Calculated properties

We ran r2SCAN meta-GGA on a random alloy of Ba0.1Sr0.9MoO4 (I4_1/a) and found that its volume is 14.8 Å³ per atom.

We ran r2SCAN+rVV10 on CuTe2Br (P2_1/c) and found that its volume is 28.8 Å³ per atom. In the lab, CuTe2Br (P21/c) shows a volume of 28.44 Å³/atom (diffraction).

When alpha-Sr2Cu(BO3)2 is calculated with r2SCAN meta-GGA, the volume is 12.3 Å³ per atom. Experimentally, it has a volume of 12.26 Å³/atom (diffraction).

When a random alloy of Ta0.5V0.5Si2 (P6_222) is calculated with r2SCAN meta-GGA, the volume is 13.5 Å³ per atom.

When Sc5S7 (C2/m) is calculated with r2SCAN meta-GGA, the volume is 19.3 Å³ per atom.

We ran r2SCAN meta-GGA on a random alloy of Mo1.5Cr0.5B (I4/mcm) (remark: The cell didn't keep the structure that is given, since the atoms of one kind of site moved 0.13 Å together, so its values are those of a distorted form) and found that its volume is 11.5 Å³ per atom.

When a random alloy of V0.75Mn0.25B2 (P6/mmm) is calculated with r2SCAN meta-GGA, the volume is 7.8 Å³ per atom.

We ran r2SCAN meta-GGA on a random alloy of TaTiGaC (P6_3/mmc) and found that its volume is 13.8 Å³ per atom.

We ran r2SCAN meta-GGA on TiTaMoGa (P4mm) and found that its volume is 16.1 Å³ per atom.

We ran r2SCAN+rVV10 on ThP2O6F2 (P-3m1) and found that its volume is 14.0 Å³ per atom.

We ran r2SCAN meta-GGA on Bi2NiGaO6 (R3) and found that its volume is 12.1 Å³ per atom.

When Ruddlesden-Popper Sr2FeO4 is calculated with r2SCAN+U, the volume is 13.2 Å³ per atom.

When PdCrSe4 (C2/m) is calculated with r2SCAN+rVV10, the volume is 20.3 Å³ per atom.

We ran r2SCAN meta-GGA on TiNbC2 (P4/mmm) and found that its volume is 10.7 Å³ per atom.

When Zn3(AsO4)2 (P21/c) is calculated with r2SCAN meta-GGA, the volume is 13.2 Å³ per atom. Experiment gives it a volume of 13.25 Å³/atom (diffraction).

When RuSi4P4 (P1) is calculated with r2SCAN meta-GGA, the volume is 16.8 Å³ per atom.

When RaCl4 (C2/m) is calculated with r2SCAN+rVV10, the volume is 27.7 Å³ per atom.

We ran r2SCAN meta-GGA on Bi2O2Te (I4/mmm) and found that its volume is 20.4 Å³ per atom.

We ran r2SCAN+U on a random alloy of Ni0.75Mn0.25MoO4 (P2/c) and found that its volume is 10.8 Å³ per atom.

We ran r2SCAN+rVV10 on Na2PaBr6 (P4_2/mnm) and found that its volume is 33.0 Å³ per atom.

We ran r2SCAN meta-GGA on NiNb4S8 (P6_3/mmc) and found that its volume is 17.9 Å³ per atom.

When a random alloy of CdSiAs1.25P0.75 (I-42d) is calculated with r2SCAN meta-GGA, the volume is 22.9 Å³ per atom.

We ran r2SCAN+rVV10 on Zr5P2S4 (R-3m) and found that its volume is 19.3 Å³ per atom.

When a random alloy of Ni3Si0.5Sn0.5 (Pm-3m) is calculated with r2SCAN meta-GGA, the volume is 11.5 Å³ per atom.

We ran r2SCAN meta-GGA on CuPtF6 (P-1) and found that its volume is 12.1 Å³ per atom. Measurements on CuPtF6 (P-1) find a volume of 12.28 Å³/atom (diffraction).

We ran r2SCAN+rVV10 on C7H7ClCoN2O4 (C2/c) and found that its volume is 10.1 Å³ per atom. When it is measured, the volume is 10.48 Å³/atom (295 K, diffraction).

We ran r2SCAN+U on a random alloy of GdTi0.625Ga0.375O3 (Pnma) and found that its volume is 11.6 Å³ per atom.

When Mn(CO3)2 (R-3) is calculated with r2SCAN+U+rVV10, the volume is 10.0 Å³ per atom. In the lab, Mn(CO3)2 (C2/c) shows a volume of 14.68 Å³/atom (diffraction).

We ran r2SCAN meta-GGA on a random alloy of Ta5Si1.5Ga1.5 (I4/mcm) and found that its volume is 16.2 Å³ per atom.

When a random alloy of CaVRhO4 (P2_1/c) is calculated with r2SCAN+U, the volume is 10.7 Å³ per atom.

We ran r2SCAN+rVV10 on a random alloy of Pb0.622Mg0.378Se (Fm-3m) and found that its volume is 25.9 Å³ per atom.

We ran r2SCAN+rVV10 on Tl2BiAuBr6 (P1) and found that its volume is 33.4 Å³ per atom.